Tl2Te3O7 [P-1]; HSE06 hybrid DFT; calculated lowest direct bandgap 3.77 eV
Li$_2$Zn$_3$Ti$_6$O$_{16}$ (lithium zinc titanium oxide) [P2$_1$, #4]; HSE06 hybrid DFT; calculated lowest direct bandgap 4.75 eV; crystallographic density D$_x$ 4.27 g/cm³; decomposition energy (negative if stable) 0 meV per atom
NaCuZrSe$_3$ (sodium copper zirconium selenide) [Pnma, #62]; HSE06 hybrid DFT; calculated lowest direct bandgap 1.04 eV; vs experimental value: band gap = 1.0 eV (powder, diffuse reflectance)
AgAl3As2Te2 [P-4m2]; HSE06 hybrid DFT; calculated lowest direct bandgap 1.66 eV
Rb$_2$NaTmCl$_6$ (rubidium sodium thulium chloride) [Fm$\bar{3}$m, #225]; HSE06 hybrid DFT (remark: 4f levels left out); calculated lowest direct bandgap 6.56 eV; calculated electronic band gap E$_g$ with SOC included 6.47 eV
Ti$_3$GeO$_8$ [C222, #21]; r2SCANh; calculated lowest direct bandgap 3.70 eV; calculated electronic band gap E$_g$ with SOC included 3.69 eV; crystallographic density D$_x$ 4.30 g/cm³; decomposition energy (negative if stable) 32 meV per atom
Cu$_2$HgSiS$_4$ [Pmn2$_1$, #31]; HSE06 hybrid DFT; calculated lowest direct bandgap 1.64 eV
La$_3$AlO$_6$ (lanthanum aluminum oxide) [Cmc2$_1$, #36]; r2SCANh; calculated lowest direct bandgap 5.63 eV; crystallographic density D$_x$ 5.79 g/cm³; decomposition energy (negative if stable) 24 meV per atom
Rb2Cd3SnP4 [Cm]; HSEsol; calculated lowest direct bandgap 0.10 eV; calculated electronic band gap E$_g$ with SOC included 0.10 eV; crystallographic density D$_x$ 4.73 g/cm³; decomposition energy (negative if stable) 0 meV per atom
CrPSe$_3$ [C2/m, #12]; HSE06 hybrid DFT; calculated lowest direct bandgap 0.51 eV
Cs$_2$SiSe$_2$S [C2/m, #12]; HSE06 hybrid DFT; calculated lowest direct bandgap 3.69 eV; calculated electronic band gap E$_g$ with SOC included 3.60 eV
Cu$_2$ZnSiTe$_2$S$_2$ [C2, #5]; HSE06 hybrid DFT; calculated lowest direct bandgap 1.83 eV
chalcopyrite ZnSnP$_2$ [I$\bar{4}$2d, #122]; HSE06 hybrid DFT; calculated lowest direct bandgap 1.69 eV; calculated electronic band gap E$_g$ with SOC included 1.66 eV; crystallographic density D$_x$ 4.48 g/cm³; decomposition energy (negative if stable) -18 meV per atom; vs experimental value: band gap = 1.66 eV (298 K, direct), band gap = 1.45 eV (298 K), density = 4.53 g/cm³ (chalcopyrite, from lattice constants)
NaGeBO$_4$ [I$\bar{4}$, #82]; HSE06 hybrid DFT; calculated lowest direct bandgap 6.89 eV; calculated electronic band gap E$_g$ with SOC included 6.53 eV
LaYO$_2$(O$_2$) [Cm, #8]; HSE06 hybrid DFT; calculated lowest direct bandgap 5.62 eV
Bi2O2S [Pnnm]; HSE06 hybrid DFT; calculated lowest direct bandgap 1.94 eV
AcN [Fm-3m]; HSE06 hybrid DFT; calculated lowest direct bandgap 0.50 eV; crystallographic density D$_x$ 9.56 g/cm³
Tl$_6$WO$_{12}$ (thallium tungsten oxide) [R$\bar{3}$, #148]; HSE06 hybrid DFT; calculated lowest direct bandgap 1.37 eV
BeI2 [Ibam]; HSE06+D3; calculated lowest direct bandgap 4.76 eV; crystallographic density D$_x$ 4.55 g/cm³; decomposition energy (negative if stable) 16 meV per atom; vs experimental value: density = 4.325 g/cm³ (orthorhombic, 298 K)
In$_4$Sb$_2$S$_9$ [P$\bar{3}$c1, #165]; HSE06 hybrid DFT; calculated lowest direct bandgap 1.53 eV; crystallographic density D$_x$ 4.71 g/cm³; decomposition energy (negative if stable) 95 meV per atom
BeZnSi$_2$P$_4$ [I$\bar{4}$, #82]; HSE06 hybrid DFT; calculated lowest direct bandgap 1.97 eV
Mg2SnO4 [Cmc21]; r2SCAN0; calculated lowest direct bandgap 5.90 eV; crystallographic density D$_x$ 5.27 g/cm³; decomposition energy (negative if stable) 97 meV per atom; vs experimental value: Mg2SnO4 (Fd-3m): density = 4.74 g/cm³
ZrSnO$_3$ (zirconium tin oxide) [R$\bar{3}$, #148]; HSE06+D3; calculated lowest direct bandgap 3.70 eV; calculated electronic band gap E$_g$ with SOC included 2.80 eV; crystallographic density D$_x$ 5.16 g/cm³; decomposition energy (negative if stable) 187 meV per atom
Na$_2$PbO$_3$ (sodium lead oxide) [C2/c, #15]; HSE06 hybrid DFT; calculated lowest direct bandgap 2.13 eV; calculated electronic band gap E$_g$ with SOC included 1.90 eV; crystallographic density D$_x$ 6.55 g/cm³; decomposition energy (negative if stable) 46 meV per atom
NaGaTeO$_5$ [C2/c, #15]; r2SCANh; calculated lowest direct bandgap 3.61 eV; crystallographic density D$_x$ 5.08 g/cm³; decomposition energy (negative if stable) -2 meV per atom
TlAs3O8 [C2/c]; HSE06 hybrid DFT; calculated lowest direct bandgap 5.09 eV; calculated electronic band gap E$_g$ with SOC included 5.08 eV; crystallographic density D$_x$ 5.28 g/cm³; decomposition energy (negative if stable) -17 meV per atom
Mg3ZnS4 [Pmn21]; HSE06 hybrid DFT; calculated lowest direct bandgap 4.21 eV; crystallographic density D$_x$ 2.51 g/cm³; decomposition energy (negative if stable) 16 meV per atom
Cd2Sn2AsP3 [C2]; HSE06 hybrid DFT; calculated lowest direct bandgap 0.92 eV; crystallographic density D$_x$ 5.00 g/cm³; decomposition energy (negative if stable) 3 meV per atom
CuGa$_2$AsSe$_2$ [I$\bar{4}$m2, #119]; HSE06 hybrid DFT; calculated lowest direct bandgap 0.93 eV
MgTi$_2$O$_2$(PO$_4$)$_2$ [P2$_1$/c, #14]; r2SCAN0; calculated lowest direct bandgap 6.41 eV; crystallographic density D$_x$ 3.33 g/cm³; decomposition energy (negative if stable) -10 meV per atom; vs experimental value: band gap = 3.37 eV (powder, diffuse reflectance)
MgO$_2$ (magnesium oxide) [Pa$\bar{3}$, #205]; HSE06 hybrid DFT; calculated lowest direct bandgap 6.48 eV; vs experimental value: MgO2 (Pa-3): optical gap = 4.41 eV (nanostructure, UV-Vis absorption)
Ga$_4$GeSb$_2$S [I$\bar{4}$2m, #121]; HSE06 hybrid DFT; calculated lowest direct bandgap 0.77 eV